Calculated properties

Mn3Sn in P63/mmc, (0001) surface, 4.2 Å film / GGA-PBEsol / magnetic moment per atom 2.0 μB per atom
MoSiC₂(10-10) in P6₃mc, no. 186, 5.4 Å thick layer / GGA-PBEsol / mean nearest-neighbour distance 1.860 Å / film thickness measured between the outermost atomic centers 4.236 Å / separation of the closest pair of atoms 1.811 Å
SrSbSe2F in P4/nmm / PET-MAD-S 1.6+D3(BJ) (machine-learned potential) / enthalpy of formation -1.9 eV/atom
Cs₂GeF₆(110) in Fm-3m, no. 225, 6.5 Å thick layer / GGA-PBEsol / calculated direct gap Eg,dir 6.204 eV
LaAs3O9 in C2221, neutral O vacancy (site 5 of 5), 26-atom cell, from the pure elements / BLYP (remark: doubtful: it includes the strain energy of another functional's geometry) / defect formation energy 0.2 eV
theta-TaN in P-6m2, (11-20) surface, 4.4 Å film / GGA-PBE (remark: doubtful: it includes the strain energy of another functional's geometry) / surface formation energy 3.2 J/m^2
Ga₆P₃Sb₂As in P1, no. 1 / GGA-PBE / calculated maximum gap around the Fermi energy 0.219 eV / calculated energy separation between the highest filled and lowest empty states 0.219 eV
MoCo3 in Pm-3m, (111) surface, 4.1 Å film / EAM (force field) / surface formation energy 1.8 J/m^2
Al₄P₂AsSb(11-20) in R3m, no. 160, 10.1 Å thick layer / HSE / ionization potential 5.4 eV
beta-Ga₂O₃(001), 11.3 Å thick layer / revPBE / CBM depth below vacuum 5.5 eV; vs measured: Ga2O3 (C2/m): electron affinity 4 eV
FeI₂ in P-3m1, no. 164, 2D slab, 1 ML / r2SCAN+rVV10 (remark: not the ground state) / DOS within ~0.2 eV of EF 0.887 states/eV per atom / spin polarisation near the Fermi level -100 % / largest local spin magnetic moment μ_spin 3.505 μ_B
MgGeN2 in R-3m, (10-10) surface, 5.1 Å film / HSE03 (remark: doubtful: the step to a band edge, which was taken from another method's bands, may not hold here) / calculated band gap 0.0 eV; vs measured: MgGeN2 (Pna21): band gap 4.28 eV (film, optical transmittance)
Co3NiSi8 in Pmmm, As substituting for Si (next to 4 Co), 1 in 16 / r²SCAN / DOS within ~0.4 eV of EF 0.223 states/eV per atom
α-Ta₂C(10-10), 13.4 Å thick layer / DFT-LDA / DOS within ~0.2 eV of EF 0.650 states/eV per atom
β-Ge₃N₄ in P6₃/m, no. 176, point defect Bi_{Ge}, site fraction 1/12 / GGA-PBE / unit cell dimension a 8.262 Å / unit-cell parameter c 3.168 Å / average distance from the impurity site to the 4 nearest atoms 2.159 Å / relative variation of the volume per atom 4.235 %
InScY₂N₄ in R-3m, no. 166 / DFT-LDA / mean atomic volume 13 Å3/atom
InAl3O6 in R3, Cd substituting for In, 1 in 4 / GGA-PBE / unit cell dimension a 5.012 Å / unit-cell parameter c 13.48 Å / average distance from the impurity site to the 6 nearest atoms 2.267 Å / relative variation of the volume per atom 0.394 %
Li₂RbH₃ in P-3m1, no. 164 / PBE0 / calculated maximum gap around the Fermi energy 4.249 eV / calculated energy separation between the highest filled and lowest empty states 4.249 eV
Bi₃SbTe₆, point defect As_{Te} (site 3 of 6) in a sheet, site fraction 1/12 / GGA-PBE / calculated maximum gap around the Fermi energy 0.629 eV / calculated energy separation between the highest filled and lowest empty states 0.000 eV
MgSnSTe in R3m, Se substituting for S, 1 in 13 / PBE+D3(BJ) (remark: doubtful: it includes the strain energy of another functional's geometry) / substitution energy E_sub 0.3 eV
HfZrAs4 in Pmn21 / MACE-MPA-0 (machine-learned potential) / lowest optical-branch frequency at the BZ center (negative for an imaginary mode) 75.49 cm⁻¹
ZrHf₂S₂Se₄ in Cm, no. 8, 2D slab, 1 ML / r2SCAN+D3(BJ) / cleavage energy Ecl 0.3 J/m^2
GaTlZnO₄ in R3m, no. 160, neutral point defect V_{O} (next to 1 Ga), 28-site supercell / GGA-PBE / maximum atomic displacement in the host lattice 0.469 Å
Ca₈SrBa in P4/m, no. 83, neutral point defect V_{Ca} (next to 1 Ba, 9 Ca and 2 Sr), 30-atom supercell, referenced to the pure elements / PBE+D3(BJ) (remark: doubtful: it includes the strain energy of another functional's geometry) / defect formation energy 1.2 eV